Calculated properties

Q: What does r2SCAN+rVV10 give for MgZn3Te4 in P-43m, No. 215?
A: The V/N is 29.4 Å³ per atom.

Q: What does r2SCAN+rVV10 give for Rb3CrI5F in Pm, No. 6?
A: The V/N is 37.2 Å³ per atom.

Task: estimate the DFT-HSE06 result for K2GeSe3 in P-1, No. 2.
Answer: V/N 33.0 Å³ per atom

Q: What does r2SCAN+U give for Ac4NiMn2PdO12 in R-3, No. 148?
A: The V/N is 12.6 Å³ per atom.

Task: estimate the DFT-PBE result for trigonal Mg3Bi2.
Answer: V/N 28.6 Å³ per atom

Task: estimate the r2SCAN+U result for Ag3NiCl8 in P-3.
Answer: V/N 24.2 Å³ per atom

Task: estimate the DFT-r2SCAN result for Nb2SCl3 in C2/m.
Answer: V/N 22.7 Å³ per atom

Task: estimate the DFT-r2SCAN result for Ca2CuO3 in Pmmm.
Answer: V/N 12.5 Å³ per atom
When Ca2CuO3 (Immm) is measured, the volume is 12.56 Å³/atom (diffraction).

Q: What does DFT-HSE06 give for LaB3O6 in P21, No. 4?
A: The V/N is 8.8 Å³ per atom.
In the lab, LaB3O6 (C2/c) shows a volume of 10.53 Å³/atom (diffraction).

Q: What does DFT-r2SCAN give for Li2Pd2Sn in P-3m1, No. 164?
A: The V/N is 18.3 Å³ per atom.

Task: estimate the DFT-r2SCAN result for Ta3Nb2S2 in I4/mmm, No. 139.
Answer: V/N 17.4 Å³ per atom

Q: What does DFT-r2SCAN give for K2CuAs in Cmcm, No. 63?
A: The V/N is 27.7 Å³ per atom.

Task: estimate the DFT-r2SCAN result for MnBi in P63/mmc.
Answer: V/N 24.6 Å³ per atom

Task: estimate the DFT-r2SCAN result for BaTe2O6 in Cmcm, No. 63.
Answer: V/N 14.7 Å³ per atom

Q: What does DFT-r2SCAN give for Mn3Cu4Au2Al3 in P-3m1, No. 164?
A: The V/N is 14.1 Å³ per atom.

Task: estimate the DFT-r2SCAN result for Ti4Nb13 in I4/m, No. 87.
Answer: V/N 17.8 Å³ per atom

Task: estimate the DFT-r2SCAN result for DyNbO4 in I41/a, No. 88.
Answer: V/N 12.3 Å³ per atom

Q: What does r2SCAN+U give for AgFeF3 in Cmcm, No. 63?
A: The V/N is 12.7 Å³ per atom.

Q: What does DFT-r2SCAN give for Li2EuRh2 in I4/mmm, No. 139?
A: The V/N is 18.0 Å³ per atom.

Task: estimate the HSEsol result for BaCuSb in P63/mmc, No. 194.
Answer: V/N 28.4 Å³ per atom

Q: What does r2SCAN+D4 give for Ti6O3Te4I2 in Immm, No. 71?
A: The V/N is 23.2 Å³ per atom.

Q: What does DFT-r2SCAN give for 2H-AuAlO2?
A: The V/N is 11.1 Å³ per atom.

Q: What does r2SCAN+U give for BeFe2(TeO3)4 in I-42d?
A: The V/N is 15.4 Å³ per atom.

Task: estimate the DFT-r2SCAN result for Lu2HfO5 in P-1, No. 2.
Answer: V/N 12.9 Å³ per atom

Q: What does DFT-r2SCAN give for Rb2PtTe in Cmcm, No. 63?
A: The V/N is 37.1 Å³ per atom.

Q: What does DFT-r2SCAN give for Nb3CuGa2 in Cmcm, No. 63 (nonmagnetic calculation)?
A: The V/N is 16.0 Å³ per atom.

Task: estimate the r2SCAN+U result for quadruple perovskite CaCu3Fe4O12 in Im-3.
Answer: V/N 9.9 Å³ per atom

Task: estimate the DFT-r2SCAN result for HfH3 in Pm-3n, No. 223.
Answer: V/N 6.8 Å³ per atom

Q: What does r2SCAN+U give for Cs2Fe2TiO5 in P-421m, No. 113?
A: The V/N is 21.1 Å³ per atom.

Q: What does r2SCAN+rVV10 give for LiAgB2O4 in P21, No. 4?
A: The V/N is 10.1 Å³ per atom.

Task: estimate the DFT-PBE result for Ba3BiN in Pm-3m.
Answer: V/N 34.5 Å³ per atom

Task: estimate the DFT-r2SCAN result for KMnF5 in P4/mmm, No. 123.
Answer: V/N 15.5 Å³ per atom